DFT results

formula  space group  case  functional  average volume per atom [A^3/atom]  expt.
D019 Fe$_3$Ga  -  -2% uniaxial strain along [0001]  LDA  11.0  unstrained Fe3Ga (Pm-3m): volume 12.45 Å³/atom (diffraction)
monoclinic ordered SnS$_{0.75}$Te$_{0.25}$  C2/c  -  PET-OMat-S (machine-learned potential)  27.8  -
trigonal Nb$_3$Co$_8$Pt intermetallic  P3m1  at 12 GPa  PET-OMat-S (machine-learned potential)  11.9  -
monoclinic Al2 S2 Se3  Cm  -1% uniaxial strain along [010]  HSE06  24.3  -
monoclinic Hf1 O6 Sb1 Sr2  P2$_1$/c  -  PBEsol  13.8  -
orthorhombic tantalum niobium carbide (TaNb$_2$C$_3$)  Immm  at 3 GPa  PET-OMat-S (machine-learned potential)  11.3  -
CTe2  Pbcn  -  HSE06+D3  38.6  -
Rh2Co3  I4/mmm  at 6 GPa  WC  11.6  -
tetragonal ordered In$_{0.8}$Ga$_{0.2}$N  I$\bar{4}$  +2.4% biaxial strain in the (001) plane  HSE12  14.7  -
triclinic C$_3$H$_7$PO$_2$  P$\bar{1}$  -  HSE06+D3  10.7  -
tetragonal ordered Cd$_{0.5}$Zn$_{0.5}$Se$_{0.5}$Te$_{0.5}$  P4/nmm  -  PBEsol  22.6  -
monoclinic Al2 Ga1 In1 N3 P1  Cm  -  r²SCAN  13.9  -